Calculated properties

A15 Mo3Al, neutral vacancy on the aluminum sublattice, Al-rich environment, 32 atoms per supercell | PBE | E_f 3.7 eV
hexagonal BiTeI (bismuth telluroiodide) [P63mc], atomically thin sheet, 2L | r2SCAN+D3(BJ) | calculated minimum vertical band gap 1.653 eV [expt.: bulk BiTeI (P-3m1): band gap 0.38 eV]
B3 titanium carbide, neutral vacancy on the carbon sublattice, supercell size: 32 atoms | LDA | calculated maximum bandgap in the neighbourhood of the Fermi energy 0.265 eV | calculated E_gap (HOMO-LUMO) 0.000 eV
monoclinic Hg3Zn2SeTe4 [Cm], neutral selenium-on-mercury antisite (site 2 of 3), supercell size: 30 atoms | r2SCAN | calculated maximum bandgap in the neighbourhood of the Fermi energy 0.452 eV | calculated E_gap (HOMO-LUMO) 0.452 eV
trigonal CuInSSe [P3m1], lead-on-indium substitution, 1 in every 9 substituted | PBE | density of electronic states g(E) within roughly 0.4 eV on either side of the Fermi level 0.185 states/eV per atom
rhombohedral LiHf2Rh4In [R-3m], neutral hafnium-on-lithium antisite, 32-atom cell, chemical potentials of the pure elements | PET-OMAD-S (machine-learned potential) | E_f -0.7 eV
Hf3ZrNb4N8 [P-6m2] | PBEsol | density of electronic states g(E) within roughly 0.4 eV on either side of the Fermi level 0.356 states/eV per atom | HfNbN2–ZrNbN2 mixing energy (P-6m2 endmembers as reference) 0.093 meV per atom
SnGe2SiO8 [Imm2] | MACE-MPA-0 (machine-learned potential) | E_form -2.0 eV atom⁻¹
Mg (magnesium), (10-11) thin film, roughly 11 angstroms thick | PBE | E_vac − EF 3.6 eV
full-Heusler Co2MnGa, (110) surface, t_film = 6.0 Å | PBEsol | density of electronic states g(E) within roughly 0.2 eV on either side of the Fermi level 0.962 states/eV per atom | spin polarization P close to the Fermi level 4.66 % | largest atomic spin magnetic moment 3.090 μ_B
triclinic In5AlAs6 [P1], neutral vacancy on the indium sublattice (site 2 of 5), supercell size: 36 atoms | r2SCAN+D4 | calculated maximum bandgap in the neighbourhood of the Fermi energy 0.488 eV | calculated E_gap (HOMO-LUMO) 0.000 eV
orthorhombic TaNbWP3 [Amm2] | SevenNet-0 (machine-learned potential) | compression modulus 198 GPa
ZnTe [F-43m], neutral Zn vacancy, 32-atom cell | r2SCAN (remark: doubtful: the moment doesn't fit the electron count, so bands are partly filled on this k-mesh) | net magnetic moment of the simulation cell (spin only) 0.889 μ_B | largest atomic spin magnetic moment 0.060 μ_B
2H-MoTe2 [P63/mmc], sheet, 4 layers | optB88-vdW | electron affinity χ 4.1 eV [expt.: MoTe2 (P63/mmc): electron affinity 4.14 eV (film, 5.6 nm, UPS valence edge combined with the Tauc gap)]
trigonal GeSiCSn [P3m1], neutral tin-on-germanium antisite, 36-atom cell, chemical potentials of the pure elements | PBE | E_f 1.0 eV
tetragonal CoNi3 [I4/mmm], (100) surface, t_film = 6.9 Å | PBEsol | E_vac − EF 4.9 eV